DFT results

PbGeSi$_{4}$ [P3m1, #156], (11-20)-oriented surface, t$_{film}$ = 6.1 Å / r²SCAN (remark: doubtful: it includes the strain energy of another functional's geometry) / surface formation energy: 0.89 J m-2
lithium zinc nitride (LiZnN), film with its surfaces parallel to the (110) planes, film thickness ~10 Å / rVV10 / E$_{vac}$ − E$_{CBM}$: 3.53 eV
Hf$_{3}$TiC$_{2}$N$_{2}$ [P4mm, #99], neutral $\mathrm{V_{C}}$ (next to 5 Hf and 1 Ti), 32-atom simulation cell / GGA-PBE / DOS within ~0.4 eV of E$_{F}$: 0.308 states/eV per atom
Hf$_{4}$CN [Cmmm, #65] / GGA-PBEsol / K$_{0}$: 201 GPa
Ga$_{3}$N$_{2}$As [I-4m2, #119], (100)-oriented surface, t$_{film}$ = 3.5 Å / PBE+D3(BJ) (remark: doubtful) / workfunction: 3.83 eV
dhcp elemental silver, neutral $\mathrm{V_{Ag}}$ (site 2 of 2), 36-atom simulation cell / GGA-PBEsol / average outward movement of the atoms coordinating the defect site: -0.027 Å / maximum host-atom displacement: 0.031 Å
ordered In$_{0.5}$Ga$_{0.5}$S, nanosheet / SCAN (remark: doubtful) / valence band maximum below the vacuum level: 6.79 eV
HfZrS$_{3}$Te [Cm, #8], nanosheet, 5 layers thick / r²SCAN (remark: doubtful: the smearing may have much effect on the result) / valence band maximum below the vacuum level: 5.14 eV
Rb$_{2}$Zr$_{3}$OF$_{12}$ [R-3m, #166] / GGA-PBEsol / unit-cell parameter a: 7.717 Å / cell parameter along the c axis: 29.77 Å [expt.: a = 7.719, c = 29.63 Å (diffraction)]
BaYCu$_{2}$O$_{5}$ [P4/mmm, #123] / SCAN / DOS within ~0.4 eV of E$_{F}$: 0.426 states/eV per atom
Ge3N4 [I-43d], neutral Ge vacancy, 28-atom cell / GGA-PBEsol / average outward movement of the atoms coordinating the defect site: -0.005 Å / maximum host-atom displacement: 0.102 Å
ordered Mg$_{0.5}$Zn$_{0.5}$O [R-3m, #166], $\mathrm{F_{O}}$ (next to 3 Mg and 3 Zn), 1/16 substitution / LDA / calculated width of the largest electronic gap close to E$_{F}$: 1.508 eV / calculated energy gap between occupied and unoccupied states: 0.000 eV [expt.: Mg0.5Zn0.5O (alloy, P63mc): band gap 4.5 eV (film)]
pilsenite (Bi4Te3) [R-3m], P substituting for Te (3-fold site), 1 in 12 / LDA (remark: doubtful: it includes the strain energy of another functional's geometry) / substitution energy E$_{sub}$: 0.97 eV
ZrSnS2TeSe, sheet / GGA-PBE (remark: doubtful) / workfunction: 5.56 eV
CdAl$_{2}$ [Immm, #71], (100)-oriented surface, t$_{film}$ = 4.3 Å / GGA-PBEsol (remark: doubtful) / DOS within ~0.2 eV of E$_{F}$: 0.531 states/eV per atom
NaAgGa2Br8 [Amm2] / PBE0 / calculated VBM–CBM gap: 4.79 eV
dicopper oxide (Cu$_{2}$O) [Pn-3m, #224], (111)-oriented surface, t$_{film}$ = 7.3 Å / PBE+U / E$_{vac}$ − E$_{CBM}$: 4.17 eV [expt.: Cu2O (Pn-3m): electron affinity 3.1 eV (approximate value)]
Y2Sc3In3N8 [Pmm2] / GGA-PBEsol / calculated VBM–CBM gap: 0.98 eV
Sc$_{3}$In$_{3}$AlN$_{7}$ [Cm, #8], neutral $\mathrm{V_{Sc}}$ (site 2 of 3), supercell size: 28 atoms, reference: pure elements / SevenNet-0 (machine-learned potential) / defect formation enthalpy ΔH$_{f}$: 6.45 eV
CoAl [R-3m] / GGA-PBEsol / DOS within ~0.2 eV of E$_{F}$: 0.922 states/eV per atom / mean magnitude of the group velocity on the Fermi surface: 3.388 10⁵ m/s / spin polarization around the Fermi energy: -27.34 % / max. atomic spin moment m$_{s}$: 0.645 Bohr magnetons
CaSnTa$_{2}$O$_{7}$ [Imma, #74] / SCAN (remark: doubtful: it includes the strain energy of another functional's geometry) / Ca$_{2}$Ta$_{2}$O$_{7}$–Sn$_{2}$Ta$_{2}$O$_{7}$ mixing energy (Fd-3m endmembers as reference): -4.228 meV atom⁻¹
ordered Ge$_{1.5}$Si$_{1.5}$N$_{4}$ [P-6, #174] / HSE06@PBE / calculated width of the largest electronic gap close to E$_{F}$: 4.769 eV / calculated energy gap between occupied and unoccupied states: 4.769 eV
ordered Ga$_{0.25}$Al$_{0.75}$N [P-42m, #111], neutral $\mathrm{Ga_{Al}}$ (site 1 of 2), -3% biaxial strain in the (001) plane, 32-atom supercell / GGA-PBEsol / average outward movement of the atoms coordinating the defect site: 0.047 Å / maximum host-atom displacement: 0.048 Å
SnGeSiN$_{4}$ [P2$_{1}$/m, #11] / PET-MAD-S 1.6 (machine-learned potential) / θ$_{D}$ from elastic constants: 509.3 K
CuBi$_{2}$ [I4/mcm, #140], (101)-oriented surface, t$_{film}$ = 11.0 Å / GGA-PBEsol (remark: doubtful) / DOS within ~0.2 eV of E$_{F}$: 0.463 states/eV per atom
δ-TiH2 [Fm-3m], (111) surface, 7.7 Å film / r²SCAN / DOS within ~0.2 eV of E$_{F}$: 0.656 states/eV per atom
NbMoTe4 [P-6m2], neutral Te vacancy (next to 3 Nb), 24-atom cell / rVV10 / DOS within ~0.4 eV of E$_{F}$: 0.312 states/eV per atom
Sc$_{2}$AlN$_{3}$ [Cmc2$_{1}$, #36] / PBE0 / calculated VBM–CBM gap: 2.62 eV
MgZnTe2 [P3m1], (11-20) surface, 4.4 Å film / r²SCAN / E$_{vac}$ − E$_{CBM}$: 2.73 eV
Zn2SSe [P3m1], neutral Zn vacancy (site 6 of 6), 36-atom cell, from the pure elements / GGA-PBE / defect formation enthalpy ΔH$_{f}$: 3.12 eV
Ti$_{3}$WSi$_{8}$ [C2, #5], neutral $\mathrm{O_{i}}$, 36-atom simulation cell / GGA-PBEsol / DOS within ~0.4 eV of E$_{F}$: 0.380 states/eV per atom
B1 lead(II) telluride, neutral $\mathrm{V_{Pb}}$, 32-atom simulation cell / GGA-PBE (remark: doubtful: the moment doesn't fit the electron count, so bands are partly filled on this k-mesh) / total magnetization of the cell: 1.171 Bohr magnetons / max. atomic spin moment m$_{s}$: 0.165 Bohr magnetons